Calculated properties

Compound	Symmetry	Theory	Result	measured
As3S4Cl	Pmn21	HSE	calculated least direct gap 3.25 eV; calculated band gap with spin-orbit coupling 3.23 eV	-
SbIF2	Pmn21	HSE	calculated least direct gap 2.81 eV; calculated band gap with spin-orbit coupling 2.65 eV	-
Ba3Zr2S7	C2	HSE	calculated least direct gap 1.51 eV	Ba3Zr2S7 (P42/mnm): band gap = 1.28 eV (single crystal, 295 K, photoluminescence peak)
honeycomb Li2IrO3	-	HSE	calculated least direct gap 1.55 eV; calculated band gap with spin-orbit coupling 1.44 eV	band gap = 0.34 eV (optical conductivity onset)
Cs2Cd3S5	C2	r2SCANh	calculated least direct gap 2.75 eV; density 4.16 g/cm³; energy above competing phases 75 meV/atom	-
Cd2Zn2PSeSBr	Pc	HSE	calculated least direct gap 2.17 eV	-
Na2ZnSiSe3S	Pc	HSE	calculated least direct gap 3.47 eV	-
zincblende BePo	-	HSE	calculated least direct gap 2.52 eV	-
Li4C24O15N4H24Te	P1	r2SCAN+D4	calculated least direct gap 1.71 eV	-
YB3O6	Pbcn	HSE	calculated least direct gap 7.27 eV	-
H2BPO5	P1	HSE	calculated least direct gap 8.75 eV	-
CaCdBe(SO4)F4	I-4m2	r²SCAN	calculated least direct gap 4.95 eV	-
Ag2CdSnS4	I-4	HSE	calculated least direct gap 1.47 eV	-
TiMoN4H2	Pm	HSE	calculated least direct gap 1.91 eV	-
pyrochlore Y2Ti2O7	Fd-3m	HSE	calculated least direct gap 4.56 eV; density 5.02 g/cm³; energy above competing phases -5 meV/atom	density = 5.03 g/cm³ (pyrochlore, directly measured density)
InAlP2	Pna21	HSE	calculated least direct gap 2.53 eV	Al0.5In0.5P (alloy, F-43m): smallest direct gap = 2.69 eV (film, 5 K)
InGa2Te3	C2/m	HSE	calculated least direct gap 1.88 eV	-
La2NH3	I-42d	HSE	calculated least direct gap 2.84 eV; calculated band gap with spin-orbit coupling 2.62 eV; density 5.10 g/cm³; energy above competing phases -33 meV/atom	-
BiO(NO3)	Cmme	HSE	calculated least direct gap 3.26 eV; calculated band gap with spin-orbit coupling 2.88 eV	-
Ni2O3	R-3	r2SCANh	calculated least direct gap 2.01 eV; density 6.15 g/cm³; energy above competing phases 38 meV/atom	Ni2O3 (phase not stated): density = 4.83 g/cm³
PbBiMn2AlO8	Cm	r2SCAN+rVV10	calculated least direct gap 1.46 eV	-
LaOSe	Cmce	HSE	calculated least direct gap 2.28 eV; calculated band gap with spin-orbit coupling 1.38 eV; density 6.21 g/cm³; energy above competing phases 26 meV/atom	-
ZrTe2O8	P2/c	HSE	calculated least direct gap 4.34 eV; calculated band gap with spin-orbit coupling 4.35 eV	-
LaAuI2	C2/m	HSE	calculated least direct gap 2.02 eV; calculated band gap with spin-orbit coupling 1.76 eV	-